First-principles data

crystal	symmetry	system	functional	remark	result	experimental value
orthorhombic LiAlC	Pnma	-	DFT (r2SCAN)	-	magnetic moment per atom 0.00 Bohr magnetons per atom	-
Heusler Fe₂MnSi (1 1 0) surface	-	-	DFT (r2SCAN)	-	vacuum work function 4.71 eV	-
orthorhombic Tm₃Mg₁₁ (0 0 1) surface	Immm	-	DFT (r2SCAN)	-	surface energy γ 0.97 J/m²	-
tetragonal Ru₃Pt₃Ga₁₀	P4̄n2	-	Meep, on r2SCAN	-	wire-grid polarizer extinction ratio at 365 nm 43.7 dB; wire-grid polarizer transmittance at 365 nm 62 %	-
cubic Y₃Au₃Bi₄	I4̄3d	temperature: 300, bands: hse06, carriers: holes, doping: 19	AMSET without the carriers' screening of phonons (r2SCAN's bands fitted to HSE06's, with spin-orbit coupling)	-	μ_h (AMSET, 300 K) 92 cm2/V·s; second-best-axis μ_p at 300 K computed with AMSET 92 cm2/V·s; fraction of hole scattering due to polar phonons in the pure crystal at 300 K 88 %; polar optical phonon scattering rate of holes in the pure crystal at 300 K 15.6 per ps; hole mobility at p = 10¹⁹ cm⁻³ and 300 K (AMSET) 69 cm2/V·s; electrical conductivity σ computed with AMSET for 10¹⁹ cm⁻³ hole doping at 300 K 111 S/cm	-
orthorhombic Ba₃SnTe₄Br₂	Cmc2₁	-	DFT (r2SCAN)	-	formation enthalpy -1.67 eV atom⁻¹	-
rhombohedral Sn₄AsP₃	R3̄	-	hybrid DFT (HSE06)	-	calculated minimum direct band gap 0.98 eV	-
rhombohedral Dy₉H₁₁S₈	R3̄m	-	r2SCAN+rVV10 with independent particles and HSE06's gap, at 589 nm	4f levels left out	double refraction at 589 nm (if that is longer than the direct-gap wavelength) 0.149; sub-direct-gap refractive index n(589 nm) 2.74	-
orthorhombic CaCu₂O₃	Pmmn	-	r2SCAN+U+rVV10	-	calculated minimum direct band gap 1.90 eV	-
orthorhombic Bi₂TiO₅	Cmc2₁	-	DD-RSH-CAM with spin-orbit coupling	-	calculated DD-RSH-CAM E_g(min. direct) − E_g(fundamental) 0.02 eV	-
ScPt2Al	Fm-3m	-	DFT (r2SCAN)	-	volume per atom 16.0 Å³/atom	-
cubic CrCo₂₀Sn₂B₆	Fm3̄m	-	DFT (r2SCAN)	-	highest magnetic moment on any atom 3.02 μB; net magnetization 0.77 T; abs(P(E_F)) 48 %; energy change from FM to the most stable non-FM ordering -9.9 meV per magnetic atom	-
tetragonal Ir₂TiAl	I4/mmm	-	DFT (r2SCAN)	-	bulk modulus B 251 GPa	-
Heusler ScPd₂Al	Fm3̄m	spin-orbit: if heavy	linear response in r2SCAN	-	λ_ep (r2SCAN, with any SOC correction) 0.51	-
cubic Sr₄SiBi₄	P4̄3n	-	r2SCAN+rVV10	-	magnetic moment per atom 0.00 Bohr magnetons per atom	-
orthorhombic CdZnAs₂	Pca2₁	temperature: 600, bands: hse06, doping: 19	Boltzmann transport with scattering in proportion to the density of states (r2SCAN's bands fitted to HSE06's, with spin-orbit coupling)	-	Seebeck coefficient at 600 K and an electron concentration of 10¹⁹ cm⁻³ (scattering rate proportional to the DOS) -293 uV/K; thermoelectric power for 10¹⁹ holes/cm³ at 600 K in the DOS scattering model 238 uV/K	-
cubic cesium germanium chloride (CsGeCl₃)	I4̄3m	-	hybrid DFT (HSE06)	-	calculated VBM–CBM gap 2.31 eV	-
rhombohedral LiGaTi₂O₆	R3	-	r2SCANh	-	static dielectric constant 28.3	-
rhombohedral germanium monosulfide (GeS)	R3̄m	-	r2SCAN+D4 with independent particles and HSE06's gap, at long wavelengths	-	long-wavelength birefringence in the independent-particle approximation 0.673; independent-particle refractive index in the long-wavelength limit 3.70	GeS (Pnma): refractive index 3.267 (at 589 nm)
tetragonal copper thiophosphate (Cu₃PS₄)	I4̄2m	-	DFT (r2SCAN)	-	volume per atom 17.2 Å³/atom	Cu3PS4 (Pmn21): volume 17.52 Å³/atom (diffraction)
monoclinic CaYCrTcO₆	P2₁	-	r2SCAN+U	-	formation enthalpy -2.86 eV atom⁻¹	-
triclinic Y₃CuO₆	P1̄	temperature: 300, grain: 10	Boltzmann equation in the hybrid HSE06	-	mean phonon thermal conductivity at 300 K from Boltzmann transport with the HSE06 hybrid functional 6.82 W/m-K; smallest principal value of the HSE06 BTE lattice thermal conductivity tensor at 300 K 5.69 W/m-K; anisotropy factor κ_lat(max)/κ_lat(min) at T = 300 K from the BTE with the HSE06 hybrid functional 1.37; HSE06-BTE average phonon linewidth normalized by frequency at 300 K 3.12 %; proportion of lattice thermal conductivity due to interband phonon tunnelling at 300 K (Boltzmann transport, HSE06) 6.22 %; mean LTC in 10 nm grains at 300 K from Boltzmann transport calculations with the HSE06 hybrid functional 2.43 W/m-K	-
trigonal Mg₂Si₂C₂O₃	P3̄m1	-	DFT (r2SCAN)	-	G-modulus 147 GPa; elastic modulus (E) 351 GPa	-
orthorhombic SrCr₂VO₆	Cmc2₁	-	r2SCAN+U	-	formation enthalpy -2.60 eV atom⁻¹	-